DFT results

According to EAM (force field), TaTi5 (P6/mmm) has an average volume per atom of 18.1 A^3/atom. According to PET-OMat-S+D3(BJ) (machine-learned potential), monoclinic Cs2UO2Cl4 (C2/m) (+4.5% equibiaxial strain in (010)) has an average volume per atom of 31.0 A^3/atom. When unstrained Cs2UO2Cl4 (C2/m) is measured, the volume is 29.24 Å³/atom (diffraction).